DFT results

Compound, Symmetry, Case, Theory, Remark, Result, measured
GaNiZr4, "P4/mcc, no. 124", -, DFT-r2SCAN, -, mean density of states in a window of roughly ±0.4 eV centred on EF 1.155 states/eV per atom, -
Al4SrBaS8, "C222, no. 21", (100) in-plane biaxial strain of +1%, DFT-r2SCAN, -, elastic strain energy 1.021 meV atom⁻¹; average in-plane stress (tensile positive) 0.713 GPa, -
ordered Cs0.5K2.5As, "P3m1, no. 156", -, DFT-PBEsol, -, heat of formation -0.3 eV per atom, -
Co6RhRu, "Pmm2, no. 25", (001) in-plane biaxial strain of +2%, DFT-r2SCAN, -, mean density of states in a window of roughly ±0.2 eV centred on EF 0.975 states/eV per atom; spin polarization near the Fermi level -34.83 %; largest on-site spin moment 1.929 μB, -
CuZn3Hg2Mg2S8, "Pm, no. 6", -, DFT-r2SCAN, -, calculated E_gap 0.0 eV, -
tetragonal RuTa, -, [001] axis strained uniaxially by -0.75%, DFT-r2SCAN, -, reflectance R at λ = 589 nm 48.92 %; index of refraction n for 589 nm light 3.931; extinction coefficient κ (λ = 589 nm) 2.544; index of refraction n for 193 nm light 1.512; extinction coefficient κ (λ = 193 nm) 3.348, -
Sc2Mg2O5, "P63/mmc, no. 194", -, SevenNet-l3i5 (machine-learned potential), -, lowest zone-centre optic mode frequency (negative when imaginary) 52.11 1/cm, -
ZrMo2O8 (zirconium molybdate), "C2/m, no. 12", [001] axis strained uniaxially by -1.6%, HSE06+D3(BJ), -, calculated E_gap 4.3 eV, -
MnCrTa2, "Fm-3m, no. 225", -, SevenNet-l3i5 (machine-learned potential), -, G_VRH 30.83 GPa; Young's modulus (Voigt–Reuss–Hill average) 88.94 GPa; C11 327.3 GPa; C12 224.3 GPa; C44 21.56 GPa; Voigt-Reuss-Hill Poisson ratio ν_VRH 0.443, -
ZrCuN2, "P3m1, no. 156", -, PET-MAD-S 1.6 (machine-learned potential), -, G_VRH 70.15 GPa; Young's modulus (Voigt–Reuss–Hill average) 188.8 GPa; C11 345.3 GPa; C12 139.2 GPa; C13 124.7 GPa; C33 370.6 GPa, -
Pd3Rh2, "R-3m, no. 166", pressurized to 4 GPa, DFT-r2SCAN, -, mean density of states in a window of roughly ±0.2 eV centred on EF 1.641 states/eV per atom, -
Mo3W4, "I4/mmm, no. 139", -, DFT-r2SCAN, -, cell parameter a 3.165 Å; unit cell dimension c 22.15 Å; D_calc 15.32 g cm⁻³; mean nearest-neighbor separation 2.739 Å; minimum first-shell distance around W 2.739 Å; d_max from W to its first coordination shell 2.744 Å, -
Al4Pt2CoTa, "P4/mmm, no. 123", lattice fixed to that of TaCoNi2Al4, DFT-PBEsol, -, mean nearest-neighbor separation 2.579 Å; average Pt-site bond length (12 nearest neighbors) 2.650 Å, -
Ca3ScPt4, P4/mmm, -, HSE03, -, calculated E_gap 0.0 eV, -
Cu6BaAs2, "P4/mmm, no. 123", -, AM05, -, mean density of states in a window of roughly ±0.2 eV centred on EF 0.321 states/eV per atom, -
AlTi3Ni3Ru, "R3m, no. 160", -, SevenNet-0 (machine-learned potential), -, G_VRH 29.99 GPa; Young's modulus (Voigt–Reuss–Hill average) 84.35 GPa; C11 228.2 GPa; C12 152.9 GPa; C13 96.46 GPa; C33 212.1 GPa, -
ZnPd2Co, "P4mm, no. 99", (001) in-plane biaxial strain of +1.5%, DFT-r2SCAN, -, volume 14 Å^3/atom, -
SiCl4 (silicon tetrachloride), "I-43m, no. 217", pressurized to 0.5 GPa, PBEsol+D3(BJ), -, calculated E_gap 5.9 eV, -
Rb2PtC6N6, P-31m, -, DFT-PBEsol, -, static k value 3, -
Al3Ni2, "I4/mmm, no. 139", -, DFT-r2SCAN, -, D_calc 5.293 g cm⁻³; mean nearest-neighbor separation 2.454 Å; cell parameter a 2.952 Å; unit cell dimension c 14.28 Å; average Ni-site bond length (12 nearest neighbors) 2.640 Å, Al3Ni2 (P-3m1): density 4.9 g/cm³
Ti4MgN5, "Immm, no. 71", -, DFT-PBEsol, -, heat of formation -1.7 eV per atom, -
orthorhombic barium disilicide, "Pnma, no. 62", -, N12, -, calculated E_gap 0.9 eV, band gap 1.3 eV
MoNbO5, "P4/nmm, no. 129", -, MACE-MPA-0 (machine-learned potential), -, C44 30.98 GPa; Voigt-Reuss-Hill Poisson ratio ν_VRH 0.321; longitudinal wave speed cL in a polycrystal 5.448 km s⁻¹; polycrystalline transverse sound velocity 2.795 km s⁻¹; Debye characteristic temperature from elastic data 377.1 K, -
CoMn4Nb5, "P4/mmm, no. 123", -, PET-OMat-S (machine-learned potential), -, volume 15 Å^3/atom, -
Al3Ru4Nb, "Cmmm, no. 65", (100) in-plane biaxial strain of -0.8%, DFT-r2SCAN, -, cell parameter a 6.065 Å; cell length b 11.96 Å; unit cell dimension c 3.035 Å; D_calc 8.718 g cm⁻³; mean nearest-neighbor separation 2.607 Å; minimum first-shell distance around Nb 2.650 Å, -
Mo2Re2S5Te3, P3m1, -, HSE06+D3(BJ), -, mean density of states in a window of roughly ±0.4 eV centred on EF 0.315 states/eV per atom, -
alpha-germanium monosulfide, -, "+5.4% shear, axes [100] and [010]", MS2, -, "calculated direct gap Eg,dir 1.250 eV", "unstrained GeS (Pnma): smallest direct gap 1.6 eV (single crystal, room-temperature absorption)"
Pt2SnHfS8, "P2/m, no. 10", (001) in-plane biaxial strain of -2%, DFT (LDA), -, mean density of states in a window of roughly ±0.4 eV centred on EF 0.262 states/eV per atom, -
BiIn2Cu6Sb, "P-6m2, no. 187", -, OFR2, "doubtful: the k-mesh, or the interpolation on it, may be too coarse", mean density of states in a window of roughly ±0.2 eV centred on EF 0.425 states/eV per atom, -
HgZn3MnZr, "R3m, no. 160", [0001] axis strained uniaxially by +1.6%, AM05, -, magnetic moment per atom 0.2 μB/atom, -
VWSe3Te, C2/m, -, rev-vdW-DF2, -, volume 22 Å^3/atom, -
SnGa2MgN4, "Pmm2, no. 25", [010] axis strained uniaxially by -3.6%, DFT-HSE06, -, d_max from Ga to its first coordination shell 2.031 Å; mean ε_trans 0.903 %, -